Simulation summary

We ran HSE on monoclinic MgSn2O2Cl2 (C2/m) and found that its calculated VBM–CBM gap is 2.96 eV.
We ran GGA-PBEsol on GaAlB2P4 (Amm2) and found that its formation energy from the elements is -0.23 eV/atom.
We ran r²SCAN on orthorhombic HgCu2GeSe2Te2 (Fmm2) (+1.6% biaxial strain in the (010) plane) and found that its V/N is 26.5 A^3/atom.
We ran GGA-PBEsol on tetragonal intermetallic Hf3Zn (P4/mmm) (remark: without LO-TO splitting) and found that its highest Γ-point phonon frequency is 170 1/cm.
We ran GGA-PBEsol on TaTiMoRh (P4mm) and found that its room-temperature resistivity is 19.9 μΩ-cm.
We ran DD-RSH-CAM on GeS2 (Pna21) (on the lattice of SiS2) and found that its calculated VBM–CBM gap is 3.86 eV. Measurements on unstrained GeS2 (amorphous) find an optical gap of 3.15 eV.
When CaGa2SiN4 (I-42m) is calculated with SevenNet-0 (machine-learned potential), the formation energy from the elements is -0.81 eV/atom.
We ran HSE03 on half-Heusler IrZrSb (-1.2% biaxial strain in the (001) plane) and found that its calculated VBM–CBM gap is 1.86 eV. In experiments on unstrained IrZrSb (F-43m), the optical gap is 1.9 eV (diffuse reflectance).
We ran mBEEF on rhombohedral elemental bismuth and found that its near-Fermi-level density of states (DOS, window half-width ≈ 0.2 eV) is 0.085 states/eV per atom.
When Ca2YS3 (P-3m1) is calculated with DFT-LDA, the near-Fermi-level density of states (DOS, window half-width ≈ 0.2 eV) is 0.210 states/eV per atom.
We ran PET-MAD-S 1.6 (machine-learned potential) on rhombohedral Al2B3N5 (R3m) and found that its mean κ_lat (T = 300 K) is 87.55 W/m·K, its κ_L perpendicular to c at 300 K is 105.6 W/m·K, its c-axis lattice thermal conductivity at 300 K is 51.52 W/m·K and its κ_l,avg (300 K, no isotope scattering) is 90.99 W/m·K.
We ran r2SCAN+D3(BJ) on monoclinic In2BiSbTe6 (Pm) (-1.5% biaxial strain in the (001) plane) and found that its energy relative to the unstrained structure is 3.549 meV per atom and its ⟨σ_∥⟩ (tension positive) is -1.182 GPa.
We ran r²SCAN on cubic lanthanum dihydride and found that its near-Fermi-level density of states (DOS, window half-width ≈ 0.2 eV) is 0.305 states/eV per atom, its ⟨v_F⟩ is 5.327 10⁵ m/s, its isotropically averaged Drude plasma energy is 3.974 eV and its ρ × λ (directional average) is 17.33 10⁻¹⁶ Ω m². As measured, LaH2 (Fm-3m) has a plasma energy of 3.88 eV (film, ellipsometry).
When rhombohedral scandium aluminum oxide (Sc3AlO6) (R-3) is calculated with TM, the formation energy from the elements is -3.51 eV/atom.
We ran DD-r2SCANH on monoclinic ordered In0.5Ga0.5Se (Cc) and found that its calculated VBM–CBM gap is 1.42 eV.
We ran HSEsol on tetragonal Al3As2Sb (I-4m2) (at 2 GPa) and found that its calculated VBM–CBM gap is 1.63 eV.